Simulation summary

Sc5InN6 in P2/m, monoclinic | PBEsol | lattice constant a: 5.509 Å | lattice constant b: 3.187 Å | lattice constant c: 7.780 Å
defect chalcopyrite cadmium aluminum selenide | HSE06@PBE | computed band gap: 3.0 eV; vs experiment: band gap 3.08 eV (13 K, optical energy gap)